{"compound": "8H-SiC", "system": "under biaxial strain of +1.6% in the (10-10) plane", "method": "DFT-PBEsol", "theoretical minimum direct band gap [eV]": 2.708, "experiment": "unstrained SiC (cubic, F-43m): smallest direct gap 6.0 eV (300 K)"}
{"compound": "intermetallic Na₂AgSn", "space_group": "#194", "system": "constrained to the Na₂MgSn lattice", "method": "DFT-PBE", "remark": "without LO-TO splitting", "maximum zone-center phonon frequency (no LO-TO splitting) [1/cm]": 161}
{"compound": "Sb₄P₃Cl₃", "space_group": "#8", "method": "SCAN", "theoretical band gap [eV]": 0.00}
{"compound": "ordered GeS₀.₅Te₀.₅", "space_group": "#8", "system": "-3% biaxial (100) strain at constant perpendicular cell length", "method": "HSE06@PBE", "remark": "doubtful: the step to a band edge, which was taken from another method's bands, may not hold here", "theoretical minimum direct band gap [eV]": 0.507}
{"compound": "praseodymium copper oxide (Pr₂CuO₄)", "space_group": "#139", "system": "uniaxially strained by -3% along [100]", "method": "DFT-PBEsol", "mean atomic volume [Å^3/atom]": 12.7, "experiment": "unstrained Pr2CuO4 (I4/mmm): volume 13.69 Å³/atom (diffraction)"}
{"compound": "defect chalcopyrite ZnGa2Se4", "space_group": "I-4", "method": "DFT-PBE", "a-axis length [Å]": 5.630, "unit-cell parameter c [Å]": 11.07, "ρ_calc [g/cm³]": 4.929, "mean NN distance [Å]": 2.462, "shortest center-to-vertex distance in the Zn coordination polyhedron [Å]": 2.497, "distance from zinc to the furthest atom in its first coordination sphere [Å]": 2.497, "experiment": "a = 5.496, c = 10.99 Å (defect chalcopyrite, 298 K, structure uncertain), density 5.21 g/cm³ (defect chalcopyrite, structure assignment uncertain)"}
{"compound": "GeSSe", "space_group": "#74", "method": "DFT-PBE", "mean atomic volume [Å^3/atom]": 21.9}
{"compound": "titanium tantalum nitride (TiTaN₂)", "space_group": "#156", "method": "DFT-r2SCAN", "mean atomic volume [Å^3/atom]": 12.5}
{"compound": "B20 FeSi", "system": "uniaxially strained by +2.4% along [001]", "method": "CHGNet 0.3.0 (machine-learned potential)", "remark": "without LO-TO splitting", "maximum zone-center phonon frequency (no LO-TO splitting) [1/cm]": 257, "experiment": "unstrained FeSi (cubic B20, P213): highest zone-centre phonon 436 cm⁻¹ (Raman scattering)"}
{"compound": "magnesium tin oxide (MgSnO₂)", "space_group": "#99", "system": "P = 2 GPa", "method": "PBE+D3(BJ)", "relative volume change [%]": -7.739}
{"compound": "cerium lead aluminum oxide (CePbAl₂O₆)", "space_group": "#155", "method": "DFT-HSE06", "theoretical band gap [eV]": 1.19}
{"compound": "hafnium ruthenium nitride (HfRu₅N₆)", "space_group": "#187", "method": "DFT-r2SCAN", "mean atomic volume [Å^3/atom]": 13.5}